Simulation summary

Crystal	Symmetry	Method	Remark	Volume [Å³ per atom]	measured
Zn2SrSb2	P-3m1	PET-OMat-S (machine-learned potential)	-	28.0	volume = 27.06 Å³/atom (diffraction)
spinel Rh2MgO4	Fd-3m	SevenNet-0 (machine-learned potential)	-	11.6	volume = 11.08 Å³/atom (diffraction)
β-MnO2	P42/mnm	DFT-PBE	not the ground state	9.5	volume = 9.25 Å³/atom (diffraction)
alpha-titanium nitride bromide	-	DFT (LDA)	-	17.3	volume = 18.26 Å³/atom (diffraction)
Ag2CO3	P63/mmc	DFT (r2SCAN)	-	13.5	Ag2CO3 (P21/m): volume = 12.57 Å³/atom (diffraction)
hawleyite (cadmium sulfide)	-	DFT-PBE	-	26.1	volume = 24.81 Å³/atom (diffraction)
Zn2Mg3CdSe6	P3m1	SevenNet-0 (machine-learned potential)	-	26.4	-
SnAlScPbO6	R3	DFT-PBEsol	-	11.9	-
ZnCd4S4Se	Cm	DFT-PBE	-	25.7	-
scandium oxide	R-3c	DFT-PBE	-	11.9	Sc2O3 (Ia-3): volume = 11.96 Å³/atom (diffraction)
rhombohedral silver bismuth selenide	R-3m	r2SCAN+D4	-	24.5	volume = 24.77 Å³/atom (diffraction)
Ni3Pd	P21/m	SevenNet-l3i5 (machine-learned potential)	-	12.1	-
MoTiN2	P-6m2	MACE-MPA-0 (machine-learned potential)	-	11.2	-
Ca12Si3GeO4	Pmm2	DFT-PBEsol	-	20.4	-
CoFeCr4B4	P4/m	DFT-PBE	-	8.8	-
Ni2CeSiGe	I4mm	PET-OMat-S (machine-learned potential)	-	16.1	-